{"formula": "AlHfZr", "sg": "Ima2, #46", "xc": "DFT-LDA", "formation energy [eV per atom]": -0.28}
{"formula": "Al2Ni", "sg": "P-3m1, #164", "xc": "MEAM (force field)", "volume [Å³ per atom]": 14.1}
{"formula": "CoMnO5Sr2", "sg": "P4/mmm, #123", "xc": "r²SCAN", "net magnetic moment [μB per atom]": 0.71}
{"formula": "wilkmanite (trinickel tetraselenide)", "sg": "C2/m, #12", "xc": "GGA-PBEsol", "calculated band gap [eV]": 0.00, "observed": "band gap = 0 eV (metallic, no gap)"}